First-principles data

Cu-Au-Zn compound Cu₃AuZn (space group C2/c); PBEsol; density of electronic states g(E) within roughly 0.2 eV on either side of the Fermi level: 0.285 states/eV per atom
platinum nickel germanide Pt₃Ni₄Ge₄ (space group P3m1), under uniaxial strain of +1.6% in the [0001] direction; r2SCAN; mean lateral strain ε_lat: -0.491 %
ordered Mg₀.₂Hg₀.₈S (space group P3m1), ε = -3% along [11̄00], all other strain components zero; N12 (remark: doubtful: the gap is so narrow that the bands may be crossed or inverted); calculated lowest direct bandgap: 0.082 eV
Mg3Pd4Cd2 (space group P-3m1); r2SCAN; E_f: -0.5 eV atom⁻¹
Pt3Ni5 (space group I-4m2); PBEsol; E_f: -0.1 eV atom⁻¹
La4Ni3PtO10 (space group P-1), -3% biaxial strain in the (001) plane; HSEsol; total magnetic moment per atom: 0.2 μB per atom
Cr3C2 (space group Pnma), at 3 GPa; HSE06; density of electronic states g(E) within roughly 0.4 eV on either side of the Fermi level: 0.380 states/eV per atom
As1 Sc4 Te2 Ti1 (space group P2/m); PBEsol (remark: not the ground state); lowest zone-center optical phonon frequency (negative if imaginary): -113.2 1/cm
niobium carbide NbC (space group F4̄3m); r2SCAN; mean atomic volume: 14 A^3/atom; vs lab value: NbC (Fm-3m): volume 11.16 Å³/atom (diffraction)
Ba1 F1 Na1 Te1 (space group P4/nmm); HSE06; E_f: -2.4 eV atom⁻¹
Ti3Ni4Ge2Si2 (space group Immm), -1% biaxial strain in the (001) plane; SevenNet-0 (machine-learned potential); mean atomic volume: 13 A^3/atom
Ni6Al5Sn (space group Cmmm); MACE-MPA-0 (machine-learned potential); mean atomic volume: 13 A^3/atom
cesium mercury scandium chloride CsHgScCl₆ (space group P312); SCAN; E_f: -1.8 eV atom⁻¹
Hf-Cu-Zn compound HfCu₄Zn (space group F4̄3m); PBEsol; mean atomic volume: 13 A^3/atom
As2 Rb2 S1 Sc2 (space group I4/mmm); PBEsol; E_f: -1.1 eV atom⁻¹
Si2H7NS (space group Cc), +1.5% biaxial strain in the (001) plane, other dimensions held; rVV10; calculated band-gap energy: 2.7 eV